First-principles data

[r2SCAN, Reuss's bound, as under hydrostatic pressure] FeSiO3 (Pbca): bulk modulus = 84 GPa; vs lab value: bulk modulus = 100 GPa (orthoferrosilite)
[r²SCAN] chalcopyrite ZnSiAs2 (I-42d): volume = 21 Å³/atom
[BEEF-vdW] germanium-I (remark: without LO-TO splitting): highest optical phonon frequency at Γ = 270 cm⁻¹; vs lab value: highest zone-centre phonon = 300.7 cm⁻¹ (diamond, single crystal, 298 K, Raman scattering)
[PBE0] tetragonal scheelite BiVO4 (I41/a): volume = 13 Å³/atom; vs lab value: BiVO4 (Pbcn): volume = 13.44 Å³/atom (diffraction)
[r2SCAN+D4] pyrite-type nickel disulfide (Pa-3): isotropic modulus of rigidity = 72.9 GPa, Young's modulus of a randomly oriented polycrystal = 175 GPa, aggregate Poisson's ratio = 0.201, C11 = 199 GPa, C12 = 47.0 GPa, C13 = 47.0 GPa
[DFT-LDA] orthorhombic silver niobate (Pbcm): lattice parameter a = 5.445 Å, b lattice parameter = 5.538 Å, unit cell dimension c = 15.385 Å; vs lab value: a = 5.547, b = 5.604, c = 15.642 Å (polycrystal, 295 K, on the paper's own axes)
[revPBE] Cs2MgSn3Se8 (P212121) (remark: it relaxed far from the starting structure): ΔE_f = -0.8 eV per atom
[B3LYP] Cs2ZnGe3S8 (P2_1/c) (remark: it relaxed far from the starting structure): calculated band gap E_g = 3.7 eV; vs lab value: Cs2ZnGe3S8 (phase not stated): band gap = 3.32 eV
[HSE] CrF3 (chromium(III) fluoride) (R-3c): ΔE_f = -3.1 eV per atom; vs lab value: formation enthalpy = -1159 kJ/mol (hexagonal, 298 K)
[PBE0] tolbachite (copper(II) chloride) (C2/m): μ_spin(Cu) = 0.65 μB; vs lab value: ordered moment = 0.5 μB (for Cu, at 2 K, by neutron diffraction, on a powder)
[DD-r2SCANH with spin-orbit coupling] rock-salt BaSe (Fm-3m), on the r2SCAN+rVV10 structure: calculated smallest direct band-gap energy E_g,dir = 3.55 eV; vs lab value: smallest direct gap = 3.66 eV (NaCl structure, 2 K, at X)
[r2SCANh] MgNi3C (Pm-3m): volume = 11 Å³/atom